First-principles data

formula & space group & case & experimental value & method & remark & result \\
\hline
Ca3UO6 & R-3 & - & - & DFT-HSE06 & - & computed least direct gap 4.16 eV; computed band gap with spin-orbit coupling 3.80 eV \\
CaPd3Si2 & C2/m & (11-3) surface & - & DFT-r2SCAN & - & work function 4.2 eV \\
TiMoB & Cmcm & (010) surface & - & DFT-r2SCAN & - & surface energy 2.8 J/m2 \\
Cu2ZnMnTe4 & I-42m & (102) surface & - & DFT-r2SCAN & - & surface energy 0.3 J/m2 \\
CaPd2Si & Pnma & - & - & DFT-r2SCAN & - & shear modulus 41.5 GPa; Young's modulus 111 GPa \\
Ir2Si3 & P6_3/mmc & (10-10) surface & - & DFT-r2SCAN & - & work function 4.9 eV \\
Ba2LaTaO6 & C2/m & - & - & r2SCAN0 & without LO-TO splitting & highest zone-center phonon 815 cm-1 \\
ZnIn2SnP4 & I-4 & - & - & DD-r2SCANH with spin-orbit coupling & - & excess of the least direct gap over the band gap by DD-r2SCANH 0.00 eV \\
K2SnSb & Pbcm & - & - & r2SCAN, from the Fermi surface & - & mean plasma frequency 2.17 eV \\
ordered Ba0.2Sr0.8O & R-3m & - & - & DFT-r2SCAN & - & magnetic moment 0.0 μB/atom \\
SrPtIn & Pnma & - & - & r2SCAN+rVV10, harmonic & - & lowest phonon among the waves that double the cell (negative if imaginary) by r2SCAN 34 cm⁻¹; highest phonon at Γ without the LO shift by r2SCAN 158 cm⁻¹; lowest optical phonon at Γ (negative if imaginary) by r2SCAN 52 cm⁻¹; mean phonon frequency by r2SCAN 103 cm⁻¹; zero-point energy by r2SCAN 19.1 meV per atom; ratio of the lowest phonon gap's upper edge to its lower by r2SCAN with dispersion forces (1 if there is no gap) 1 \\
AuIn3O6 & P-1 & - & - & DFT-r2SCAN & - & lattice thermal conductivity along a at 300 K by the Boltzmann equation in r2SCAN 8.57 W/(m K); lattice thermal conductivity along b at 300 K by the Boltzmann equation in r2SCAN 8.55 W/(m K); lattice thermal conductivity along c at 300 K by the Boltzmann equation in r2SCAN 6.11 W/(m K); free path beyond which half of the heat is carried at 300 K by the Boltzmann equation in r2SCAN 51.5 nm; mean lattice thermal conductivity with one isotope of each element at 300 K by the Boltzmann equation in r2SCAN 7.67 W/(m K); share of the heat-carrying phonons' scattering that is by four-phonon collisions at 300 K by the Boltzmann equation in r2SCAN 7.5 % \\
AgHgAsO4 & Fdd2 & (010) surface & - & DFT-r2SCAN & - & surface energy 0.6 J/m2 \\
BaSi4O9 & P321 & - & - & DFT-r2SCAN & - & free path beyond which half of the heat is carried at 300 K by the Boltzmann equation in r2SCAN 20.2 nm; share of the heat-carrying phonons' scattering that is by four-phonon collisions at 300 K by the Boltzmann equation in r2SCAN 5.0 % \\
WGe2 & I4/mmm & (110) surface & - & DFT-r2SCAN & - & surface energy 1.9 J/m2 \\
Cu5GeP & P4/mmm & (100) surface & - & DFT-r2SCAN & - & surface energy 1.0 J/m2 \\
CuAlCl4 & P-42c & - & - & r2SCAN+rVV10 & - & bulk modulus 19 GPa \\
Ca3PbTi4O12 & Pm & (021) surface & - & r2SCAN+rVV10 & - & surface energy 1.4 J/m2 \\
gahnite (ZnAl2O4) & - & - & highest zone-centre phonon 758 cm⁻¹ (single crystal, Raman) & DFT-r2SCAN & without LO-TO splitting & highest zone-center phonon 781 cm-1 \\
Al2WO6 & P4_2/mnm & - & - & DFT-r2SCAN & - & shear modulus 144 GPa; Young's modulus 361 GPa \\
RbGd2CuS4 & Cmcm & - & - & DFT-r2SCAN & - & magnetic moment 0.0 μB/atom \\
AlTi3N4 & Pm-3m & - & - & DFT-r2SCAN & - & root-mean-square Fermi velocity 6.52 10⁵ m/s; plasma frequency along a 6.63 eV; plasma frequency along b 6.63 eV; plasma frequency along c 6.63 eV \\
AgMg2AlS4 & Pmn2_1 & - & - & DFT-HSE06 & - & formation energy -1.2 eV/atom \\
CoAl6 & Cmcm & (111) surface, spin-restricted & - & DFT-r2SCAN & - & surface energy 1.0 J/m2 \\